Computed values

formula; space group; case; method; remark; result; measured
SnSSe; P3m1; -; r2SCAN0; -; "calculated widest gap near the Fermi level 2.206 eV; calculated gap between filled and empty levels 2.206 eV"; SnSSe (alloy, P-3m1): band gap 1.59 eV (nanostructure, diffuse reflectance)
GaAlO3; R32; lead-for-gallium substitution, substitution level 1/8; PBEsol; -; "calculated widest gap near the Fermi level 1.732 eV; calculated gap between filled and empty levels 0.000 eV"; GaAlO3 (alloy, R-3c): band gap 6.45 eV (film, XPS energy-loss onset)
Cs2NaAlCl6; Fm-3m; neutral Cl vacancy, 30-atom cell; r2SCAN; -; "calculated widest gap near the Fermi level 3.110 eV; calculated gap between filled and empty levels 0.738 eV"; -
Rb2BrI; P4/mmm; -; PBE0; -; "calculated widest gap near the Fermi level 5.841 eV; calculated gap between filled and empty levels 5.841 eV"; -
wurtzite SiGe; -; neutral silicon-on-germanium antisite defect, 48-atom supercell; HSE06@PBE; -; "calculated widest gap near the Fermi level 1.018 eV; calculated gap between filled and empty levels 1.018 eV"; Si0.5Ge0.5 (alloy, amorphous): optical gap 1.45 eV (film, hydrogenated a-Si,Ge:H, about 50 at.% Ge, glow discharge, Tauc plot)
Sb2SSeI2; Pmn21; neutral sulfur interstitial, 24-atom supercell; LDA; -; "calculated widest gap near the Fermi level 0.801 eV; calculated gap between filled and empty levels 0.801 eV"; -
InAlP2; P-4m2; neutral indium monovacancy, 32-atom supercell; PBE; doubtful: the moment doesn't fit the electron count, so bands are partly filled on this k-mesh; "calculated widest gap near the Fermi level 1.305 eV; calculated gap between filled and empty levels 0.000 eV"; In0.5Al0.5P (zincblende random alloy, F-43m): smallest direct gap 2.6 eV (film, low-temperature optical absorption)
MgZnSe2; P63mc; antimony-for-magnesium substitution, 25% Sb substitution; HSE06; doubtful: the moment doesn't fit the electron count, so bands are partly filled on this k-mesh; "calculated widest gap near the Fermi level 0.290 eV; calculated gap between filled and empty levels 0.000 eV; net spin moment of the cell 0.625 μB; largest spin moment on one atom 0.148 μB"; -
La3YO6; P3m1; arsenic-for-oxygen substitution (site 4 of 6), substitution level 1/18; HSE06@PBE; -; "calculated widest gap near the Fermi level 2.685 eV; calculated gap between filled and empty levels 0.840 eV; net spin moment of the cell 1 μB; largest spin moment on one atom 0.244 μB"; -
AgTlTe; Pnma; neutral tellurium monovacancy, 24-atom supercell; HSE06@PBE; -; "calculated widest gap near the Fermi level 0.766 eV; calculated gap between filled and empty levels 0.766 eV"; -
LaY2LuO6; Pm; Al substituting for Y (7-fold site), 1 in 6; r2SCAN; -; "calculated widest gap near the Fermi level 4.491 eV; calculated gap between filled and empty levels 4.491 eV"; -
Si2GeN4; P1; -; r2SCAN+rVV10; -; "calculated widest gap near the Fermi level 4.296 eV; calculated gap between filled and empty levels 4.296 eV"; -
Y4MgZnS8; F-43m; -; mBJ; -; "calculated widest gap near the Fermi level 2.273 eV; calculated gap between filled and empty levels 2.273 eV"; -
Li2HfWO6; R3; -; TPSS; -; "calculated widest gap near the Fermi level 3.028 eV; calculated gap between filled and empty levels 3.028 eV"; -
Ag2S; Cmcm; zinc-for-silver substitution (3-fold site), substitution level 1/16; PBEsol; -; "calculated widest gap near the Fermi level 0.283 eV; calculated gap between filled and empty levels 0.000 eV"; undoped Ag2S (monoclinic phase I (distorted anti-PbCl2 type), P21/c): band gap 0.9 eV (synchrotron IR transmission)
Ga2AlN3; P3m1; phosphorus-for-nitrogen substitution (site 1 of 6), substitution level 1/24; HSE06@PBE; -; "calculated widest gap near the Fermi level 2.808 eV; calculated gap between filled and empty levels 2.808 eV"; Ga2AlN3 (alloy, P63mc): band gap 4.09 eV (film, photoluminescence peak)